{"compound": "ZrCr3N4", "space_group": "Cmmm, orthorhombic", "system": "at 3 GPa", "method": "r²SCAN", "mean density of states in a window of roughly ±0.2 eV centred on E_F [states/eV per atom]": 0.187, "near-E_F spin polarization [%]": -9.96, "largest on-site spin moment [μ_B]": 2.831}
{"compound": "In2PAs", "space_group": "P2_13, cubic", "method": "GGA-PBE", "volume [Å3/atom]": 25.6}
{"compound": "GeSe (germanium(II) selenide)", "system": "sheet", "method": "r²SCAN+rVV10", "EA [eV]": 3.29}
{"compound": "Ge3Sb2S3Te3", "space_group": "Cm, monoclinic", "system": "+1.5% biaxial strain in the (100) plane, other dimensions held", "method": "PBE0@PBE", "calculated smallest direct gap [eV]": 1.517}
{"compound": "HfMoS3Te", "space_group": "P3m1", "system": "+2% biaxial strain in the (0001) plane", "method": "rev-vdW-DF2", "cell parameter a [Å]": 3.507, "c [Å]": 12.41, "density ρ [g/cm^3]": 6.257, "average nearest-neighbor distance [Å]": 2.558, "shortest Hf–X distance (X in the first shell) [Å]": 2.550, "maximum distance from Hf to its first-shell neighbors [Å]": 2.571}
{"compound": "CuMnO2", "space_group": "P-1, triclinic", "system": "-1.5% uniaxial strain along [001]", "method": "GGA-PBE", "maximum distance from Cu to its first-shell neighbors [Å]": 1.841, "mean lateral strain ε_lat [%]": 0.646}
{"compound": "TaNbO5", "space_group": "Pm, monoclinic", "method": "LDA", "cell parameter a [Å]": 3.817, "c [Å]": 6.745, "density ρ [g/cm^3]": 6.200, "lattice parameter β (conventional cell) [deg]": 106.3}
{"compound": "MoP (molybdenum monophosphide)", "space_group": "I4_1md, tetragonal", "method": "CHGNet 0.3.0 (machine-learned potential)", "volume [Å3/atom]": 14.6, "experiment": "MoP (P-6m2): volume 14.35 Å³/atom (diffraction)"}
{"compound": "V7WCN5", "space_group": "Amm2, orthorhombic", "method": "LAK", "mean density of states in a window of roughly ±0.4 eV centred on E_F [states/eV per atom]": 0.451}
{"compound": "Ti2Nb2VN5", "space_group": "R3m, rhombohedral", "method": "MACE-MPA-0 (machine-learned potential)", "wavenumber of the lowest-lying optical phonon at the Brillouin zone centre (negative if imaginary) [cm-1]": 94.22}
{"compound": "BaAl2SnO6", "space_group": "P4/mmm", "method": "LAK", "mean density of states in a window of roughly ±0.2 eV centred on E_F [states/eV per atom]": 0.069}
{"compound": "Tl4Ga4SSe7", "space_group": "P3m1", "system": "at 2 GPa", "method": "HSE06@PBE", "remark": "doubtful: the step to a band edge, which was taken from another method's bands, may not hold here", "calculated band-gap energy [eV]": 0.00}
{"compound": "Ag4GeSe2S2", "space_group": "P-421m", "method": "GGA-PBEsol", "remark": "doubtful", "mean density of states in a window of roughly ±0.4 eV centred on E_F [states/eV per atom]": 0.072}
{"compound": "ScAlO3 (scandium orthoaluminate)", "space_group": "Cm, monoclinic", "method": "GGA-PBEsol", "formation energy from the elements [eV atom⁻¹]": -3.24}
{"compound": "hexagonal diamond elemental silicon", "method": "Tersoff (force field)", "remark": "without LO-TO splitting", "highest optical phonon frequency at Γ [cm-1]": 536, "experiment": "highest zone-centre phonon 516 cm⁻¹ (4-layer polytype, powder, Raman at room temperature)"}
{"compound": "InBPAs", "space_group": "Pm, monoclinic", "method": "GGA-PBEsol", "formation energy from the elements [eV atom⁻¹]": 0.14}
{"compound": "RbInPdO3", "space_group": "Imm2, orthorhombic", "method": "MACE-MPA-0 (machine-learned potential)", "volume [Å3/atom]": 14.9}
{"compound": "α-bismuth iron oxide", "system": "+1.2% biaxial strain in the (0001) plane", "method": "PET-OMat-S (machine-learned potential)", "strain-induced change in total energy [meV/atom]": 3.338, "mean in-plane stress (negative in compression) [GPa]": 3.403}
{"compound": "LaNi2PbSi", "space_group": "I4mm, tetragonal", "method": "r²SCAN", "mean density of states in a window of roughly ±0.2 eV centred on E_F [states/eV per atom]": 0.744}
{"compound": "Ag2HgSnSe4", "space_group": "I-42m, tetragonal", "method": "GGA-PBEsol", "density ρ [g/cm^3]": 6.447, "average nearest-neighbor distance [Å]": 2.595, "cell parameter a [Å]": 6.014, "c [Å]": 12.12, "mean distance d_avg of the 4 nearest atoms from the Ag site [Å]": 2.591, "experiment": "Ag2HgSnSe4 (orthorhombic, Pmn21): density 6.523 g/cm³ (calculated from X-ray cell)"}
{"compound": "PbSrTi2O6", "space_group": "P4mm, tetragonal", "method": "r²SCAN", "formation energy from the elements [eV atom⁻¹]": -3.03}
{"compound": "MgCdZn2Se4", "space_group": "Pm, monoclinic", "system": "on the lattice of MgCdZn2S4", "method": "GGA-PBE", "average nearest-neighbor distance [Å]": 2.402, "mean distance d_avg of the 4 nearest atoms from the Se site [Å]": 2.439}
{"compound": "CuSn2ZnO4", "space_group": "P4mm, tetragonal", "system": "at 8 GPa", "method": "rVV10", "volume [Å3/atom]": 13.3}
{"compound": "SrAu5", "space_group": "P6/mmm", "method": "GGA-PBEsol", "total density of states (TDOS) at E_F [states/eV per atom]": 0.344}